Computed values

Crystal, Symmetry, Case, Method, Remark, Result, measured
CrN, I4/mmm, under uniaxial strain of -0.8% in the [110] direction, revPBE, -, density of states within about 0.4 eV of the Fermi level 0.469 states/eV per atom; largest spin moment on one atom 2.420 μB, "unstrained CrN (NaCl type): ordered moment = 2.4 μB (for Cr, low temperature, neutron diffraction)"
ordered Hf0.5Zr0.5GeO4, P2, "+1.12% shear, axes [010] and [001]", DFT (PBEsol), -, theoretical band gap 3.14 eV, -
LiCaGa, P-6m2, (0001)-plane biaxial strain: -2.4%, DFT-LDA, doubtful, density of states within about 0.2 eV of the Fermi level 0.948 states/eV per atom, -
Pb4HgSe5, I4/mmm, -, DFT-LDA, -, formation energy -0.50 eV per atom, -
Sr5Ni2Cr3O14, C2/m, -, r2SCAN meta-GGA, -, largest spin moment on one atom 1.910 μB, -
SrTiO3, P4mm, -, LAK, doubtful, volume 12.3 Å³ per atom, SrTiO3 (Pm-3m): volume = 11.85 Å³/atom (diffraction)
ilmenite-type MnGeO3, R-3, -3.6% uniaxial strain along [0001], DFT (PBEsol), -, net magnetic moment 0.00 μB per atom, -
ordered AlP0.8As0.2, I-4m2, -, LAK, -, hole mass (harmonic mean over directions) 0.408 m_e, -
CuO2, Fd-3m, at 8 GPa, r2SCAN meta-GGA, -, net magnetic moment 0.33 μB per atom, -
ordered Cd0.25Zn0.75Se, Pmm2, (100)-plane biaxial strain: +1.2%, HSE06@PBE, -, theoretical smallest direct gap 1.637 eV, "Cd0.25Zn0.75Se (alloy, F-43m): band gap = 2.46 eV (film, 15 K, photoluminescence)"
HfZrMoN3, P3m1, -, BLYP, doubtful: it includes the strain energy of another functional's geometry, formation energy -1.32 eV per atom, -
SiC, R-3m, -1.6% uniaxial strain along [11-20], SevenNet-l3i5 (machine-learned potential), without LO-TO splitting, highest zone-center phonon frequency 859 cm⁻¹, "unstrained SiC (3C (zinc blende), F-43m): highest zone-centre phonon = 797.5 cm⁻¹ (292 K, FTIR reflectance)"